First-principles data

At the SCAN+rVV10 level, MgAg<sub>2</sub>SiSSe<sub>3</sub> in Cm (remark: doubtful: it includes the strain energy of another functional's geometry) shows a formation energy of -0.60 eV/atom.

At the TM level, CdBiO<sub>3</sub> in R3 shows a formation energy of -1.15 eV/atom.

At the HSE06 level, the neutral In self-interstitial in TlHgInCl<sub>6</sub> in P312 (27-atom supercell) shows a calculated widest gap near the Fermi level of 1.065 eV, a calculated gap between filled and empty levels of 0.900 eV, a net spin moment of the cell of 1 μB and a largest spin moment on one atom of 0.382 μB.

At the PBEsol level, NdTiGe(001) surface in P4/nmm (film thickness 7.8 Å) shows a mean distance to the nearest neighbour of 2.802 Å, a distance between the film's outermost nuclei of 5.369 Å and a shortest distance between two atoms of 2.698 Å.

At the HSE06 level, N substituting for Se in a sheet of SbSeCl (1 in 10) (remark: doubtful) shows a net spin moment of the cell of 1 μB.

At the rMS-RPBEl level, cubic antiperovskite Ca<sub>3</sub>SiO shows a volume of 21.7 Å³/atom. When Ca3SiO (Pnma) is measured, the volume is 20.98 Å³/atom (diffraction).

At the PBEsol level, a (100)-oriented surface of americium oxychloride (AmOCl) in P4/nmm (film thickness 3.9 Å) shows a mean distance to the nearest neighbour of 2.404 Å, a distance between the film's outermost nuclei of 2.998 Å and a shortest distance between two atoms of 2.181 Å.

According to SevenNet-l3i5 (machine-learned potential), ordered Mg<sub>0.5</sub>Cd<sub>0.5</sub>S<sub>0.5</sub>Se<sub>0.5</sub>(010) surface in Pm (film thickness 6.2 Å) has a surface energy of 0.44 J/m2.

According to optB86b-vdW, Si substituting for Bi in GeBiTe3 in P21/m (12.5% Si) has a density of states within about 0.4 eV of the Fermi level of 0.516 states/eV per atom.

According to r2SCAN, ZrCr<sub>6</sub>Ge<sub>6</sub> in P6/mmm has a density of states within about 0.4 eV of the Fermi level of 0.730 states/eV per atom.

According to r2SCAN, La<sub>3</sub>AuAg<sub>3</sub>(100) surface in Imm2 (film thickness 7.4 Å) has a work function of 3.02 eV.

At the PET-OMat-S (machine-learned potential) level, P at the Se position (next to 2 Cd and 2 Zn) in ordered Cd<sub>0.375</sub>Zn<sub>0.625</sub>S<sub>0.625</sub>Se<sub>0.375</sub> in Cm (1 in every 6 substituted) shows a substitution energy of 1.59 eV.

According to HSE06, Ni at the Co position in L21 MnCo<sub>2</sub>Al (25% Ni doping) (remark: doubtful: the cell isn't fully relaxed) has a density of states within about 0.4 eV of the Fermi level of 0.409 states/eV per atom, a spin polarisation near the Fermi level of -35.07 %, a net spin moment of the cell of 12.02 μB and a largest spin moment on one atom of 3.828 μB.

At the PBEsol level, AgCu(11-20) surface in R-3m (film thickness 8.3 Å) (remark: doubtful) shows a density of states within about 0.2 eV of the Fermi level of 0.322 states/eV per atom.

According to PET-OMat-S (machine-learned potential), PtAu<sub>4</sub>Ag<sub>4</sub> in I4/mmm has a lowest optical phonon at the zone centre (negative if imaginary) of 70.22 cm⁻¹.

According to PBEsol, a neutral vacancy on the N sublattice (4-fold site) in LaCoN<sub>3</sub> in P-1 (30-atom supercell) (remark: doubtful: the cell isn't fully relaxed) has a net spin moment of the cell of 1 μB and a largest spin moment on one atom of 0.656 μB.

According to PET-OMat-S (machine-learned potential), ZrTa<sub>5</sub>Mo<sub>6</sub>(001) surface in Immm (film thickness 13.6 Å) has a surface energy of 2.61 J/m2.

At the HSE06 level, the neutral La self-interstitial in LaY<sub>2</sub>Lu<sub>3</sub>O<sub>9</sub> in Cm (pure-element reservoirs, 30-atom supercell) (remark: doubtful: it includes the strain energy of another functional's geometry) shows a formation energy of 7.29 eV.

At the PBEsol level, TlCdInBr<sub>6</sub>(11-20) surface in P312 (film thickness 10.5 Å) shows a surface energy of 0.14 J/m2.

According to r2SCAN, As at the Sb position (4-fold site) in La<sub>2</sub>Ni<sub>4</sub>GeSb<sub>3</sub> in P-4m2 (1 in every 12 substituted) has a substitution energy of -0.56 eV.

According to PBEsol, Lu at the Ag position in monoclinic silver carbonate (25% Lu doping) has a calculated gap between filled and empty levels of 0.000 eV.

According to r2SCAN, Ba2In7Al in C222 has a density of states within about 0.4 eV of the Fermi level of 0.271 states/eV per atom.

At the MACE-MPA-0 (machine-learned potential) level, BaPbTiNbO6 in I4/mmm shows a shear modulus (Hill average) of 75.29 GPa, a Young's modulus (Hill average) of 195.1 GPa, a highest zone-centre vibration of the computed cell of 619.7 cm⁻¹, an energy of mixing from Pb2TiNbO6 and Ba2TiNbO6 in the P4/mmm structure of -3.428 meV/atom, a Poisson's ratio (Hill average) of 0.296 and a longitudinal speed of sound in a polycrystal of 6.046 km/s.

According to r2SCAN+SOC, a neutral Nb vacancy (site 1 of 2) in Nb4GeC2Sb in P-6m2 (32-atom cell) has a density of states within about 0.4 eV of the Fermi level of 0.420 states/eV per atom.